First-principles data

With DFT (r2SCAN), we obtain for ordered Sn0.3Si0.7 [I-4m2] (uniaxial [001] strain of +1.5%, laterally clamped) a density of states within about 0.2 eV of the Fermi level of 0.107 states/eV per atom, an energy relative to the unstrained cell of 2.047 meV/atom and a uniaxial stress, positive in tension of 1.860 GPa.

Calculations on cubic ReO3 [Pm-3m] (ε_[001] = -1%, uniaxial) with DFT-LDA yield a mean Fermi velocity of 9.196 10⁵ m/s, an energy relative to the unstrained cell of 2.914 meV/atom and a uniaxial stress, positive in tension of -7.241 GPa.

With rev-vdW-DF2, we obtain for MgGe2Sn3O6 [P4mm] a lattice constant a of 3.791 Å, a lattice constant c of 13.99 Å, a density of 5.135 g/cm³ and a mean distance to the nearest neighbour of 2.124 Å.

Calculations on GeSi2O6 [C222] (uniaxial [010] strain of +3%, laterally clamped) with DFT (PBE) yield an energy relative to the unstrained cell of 5.729 meV/atom and a uniaxial stress, positive in tension of 4.142 GPa.

Calculations on Bi3SbPO4Cl [Cm] with PBE+D3 yield a computed smallest direct gap of 1.018 eV.

With rev-vdW-DF2, we obtain for SnPt2S6 [P-31m] a volume of 20.9 Å³ per atom.

With DFT (PBE), we obtain for a 2D slab of VPtS2Se2 (lattice parameters set to SnPtS2Se2 values) (remark: doubtful) a density of states within about 0.2 eV of the Fermi level of 0.400 states/eV per atom and a spin polarisation near the Fermi level of 87.76 %.

Calculations on MoSeTe [Pm] ((001) biaxial strain, ε = +1.6%) with HSE06@PBE yield a computed smallest direct gap of 1.231 eV.

Calculations on Sn2Ge3Pb7 [P3m1] with DFT (PBEsol) yield a volume of 34.7 Å³ per atom.

Calculations on BaPbTi2O6 [Amm2] with DFT (PBEsol) yield a lattice constant a of 7.850 Å, a lattice constant b of 5.635 Å, a lattice constant c of 5.692 Å, a density of 7.074 g/cm³, a mean distance to the nearest neighbour of 2.031 Å and a shortest distance from Ti to its first shell of neighbours of 1.856 Å.

Calculations on LaLuSe3 [P21/m] with PBEsol+D3(BJ) (remark: doubtful: it relaxed to a cell whose proportions differ from the given one's by over 8%) yield a mean electron effective mass of 0.57 electron masses.

Calculations on ZrSn3Se8 [P-3m1] with rVV10 (remark: doubtful: the gap is so narrow that the bands may be inverted) yield a mean electron effective mass of 0.37 electron masses.

Calculations on HfTaVN3 [P3m1] with DFT (r2SCAN) yield a density of states within about 0.2 eV of the Fermi level of 0.554 states/eV per atom.

With DFT (r2SCAN), we obtain for KLaHf2O6 [Pmm2] (remark: doubtful: it includes the strain energy of another functional's geometry) a formation energy of -3.65 eV per atom.

With DFT (PBE), we obtain for PbSnCdSe3 [I4mm] (at 2 GPa) (remark: doubtful) a density of states within about 0.2 eV of the Fermi level of 0.073 states/eV per atom.

Calculations on TiTaNbC3 [P-3m1] (at 2 GPa) with SevenNet-0 (machine-learned potential) yield a volume of 10.9 Å³ per atom.

Calculations on ThGa2 [P6/mmm] ((0001) biaxial strain, ε = +1.5%) with DFT (PBEsol) yield a lattice constant a of 4.283 Å, a lattice constant c of 4.128 Å, a density of 9.405 g/cm³, a mean distance to the nearest neighbour of 2.722 Å, a shortest distance from Ga to its first shell of neighbours of 2.473 Å and a longest distance from Ga to its first shell of neighbours of 2.473 Å. Experiment gives unstrained ThGa2 (P6/mmm) a = 4.249, c = 4.253 Å (diffraction).

With GFN1-xTB (tight binding), we obtain for ordered Zr0.25Ti0.75O2 [C222] ((100) biaxial strain, ε = -2.4%) a volume of 10.5 Å³ per atom.

With r2SCAN+rVV10, we obtain for ordered Hf0.5Ti0.5WSi2 [Pmm2] (at 10 GPa) a computed band gap of 0.00 eV.

With DFT (PBEsol), we obtain for ordered MgHf0.5Ti0.5O3 [I4/m] a formation energy of -2.90 eV per atom.

Calculations on SnGe2O6 [C222] with DFT (PBE) yield a density of 3.567 g/cm³, a mean distance to the nearest neighbour of 1.767 Å, a lattice constant a of 5.521 Å, a lattice constant b of 9.859 Å, a lattice constant c of 6.158 Å and a mean distance from the Ge site to its 4 nearest neighbours of 1.744 Å.

With PBEsol0, we obtain for Si a computed band gap of 1.76 eV. Experiment gives it a band gap of 1.12 eV (cubic, 298 K).

With rev-vdW-DF2, we obtain for In2SbF [P-6m2] (at 4 GPa) a computed band gap of 0.00 eV.

With SevenNet-l3i5 (machine-learned potential), we obtain for Na2GeO3 [Cmc21] ((001) biaxial strain, ε = +2.25%) an energy relative to the unstrained cell of 4.811 meV/atom and a mean in-plane stress, positive in tension of 2.273 GPa.

Calculations on PtNi2GeSi2 [Pm] (on the lattice of CoNi2GeSi2) with AM05 yield a density of states within about 0.4 eV of the Fermi level of 0.257 states/eV per atom.

Calculations on GaBP2 [R3m] (ε_[0001] = -1%, uniaxial) with DFT (PBEsol) yield a lattice constant a of 3.516 Å, a lattice constant c of 17.41 Å, a density of 3.809 g/cm³, a mean distance to the nearest neighbour of 2.062 Å, a shortest distance from B to its first shell of neighbours of 1.947 Å and a longest distance from B to its first shell of neighbours of 2.113 Å.

With PET-OMat-S (machine-learned potential), we obtain for Fe2Pt3Mn3 [P-4m2] (remark: not the ground state) a bulk modulus of 97 GPa.

With PBEsol+U, we obtain for ordered Si0.5Ge0.5O2 [F-43m] (remark: doubtful) a hole mass (harmonic mean over directions) of 1.564 m_e.

Calculations on LuAl3O6 [R3] with DFT (PBE) yield a bulk modulus of 188 GPa.

Calculations on Ag2PbTe3 [Cc] with DFT-LDA (remark: doubtful: it includes the strain energy of another functional's geometry) yield a formation energy of 0.03 eV per atom.

Calculations on LaZnSb2 [P4/nmm] with DFT (PBEsol) yield a density of states within about 0.2 eV of the Fermi level of 0.408 states/eV per atom.

Calculations on BiGaN2 [R-3m] with PET-MAD-S 1.6 (machine-learned potential) yield a lowest optical phonon at the zone centre (negative if imaginary) of -154.8 cm⁻¹.